| compound | space group | system | theory | remark | result | lab value |
|---|---|---|---|---|---|---|
| half-Heusler ZrCoBi | - | neutral Zr vacancy defect (v_Zr), pure-element reservoirs, 24-atom supercell | r2SCAN | - | formation enthalpy 3.42 eV | - |
| InAl3N4(11-20) surface | No. 156 | 8.0 Å thick layer | HSEsol | - | calculated min. direct gap 2.509 eV | - |
| Al2InGaP3As | Cm | Cd substituting for Al (next to 2 As and 2 P), 1 in 12 | PBE | - | calculated largest spacing between adjacent energy levels near the Fermi level 1.043 eV; calculated electronic gap between occupied and empty levels 0.000 eV | - |
| zirconium trisulphide | - | free-standing 2D crystal | LDA | - | average electron effective mass 0.52 m_0 | - |
| SnSi3Ge4 | No. 156 | Bi substituting for Sn (Bi_Sn), 1/4 substitution | LDA | - | substitution energy E_sub 0.92 eV | - |
| molybdenum sulfoselenide | No. 12 | - | HSE06@PBE | - | calculated energy gap 1.19 eV | MoSeS (P3m1): optical gap 1.78 eV (film, 1 layer, 0 K, photoluminescence of the neutral exciton) |
| MgCdS2(11-20) surface | No. 156 | 12.2 Å thick layer | r2SCAN | - | IP 6.50 eV | - |
| W2MoS5Te | No. 8 | free-standing 2D crystal, 2 layers thick | PBE+D3(BJ) | - | calculated energy gap 1.05 eV | - |
| potassium orthotungstate | No. 12 | - | r2SCAN | - | volume 18.3 A^3/atom | volume 18.36 Å³/atom (diffraction) |
| rock-salt rubidium fluoride(001) surface | No. 225 | 14.4 Å thick layer | PBE | - | calculated min. direct gap 4.876 eV | bulk RbF (rock salt, Fm-3m): band gap 10.3 eV (mostly low-temperature values) |
| TaNbAsP | No. 44 | - | r2SCAN+SOC | - | near-Fermi-level density of states (DOS, window half-width ≈ 0.2 eV) 0.138 states/eV per atom | - |
| palladium | No. 225 | neutral Pd self-interstitial (Pd_i), simulation box of 27 atoms | PBEsol | doubtful | near-Fermi-level density of states (DOS, window half-width ≈ 0.4 eV) 1.483 states/eV per atom | - |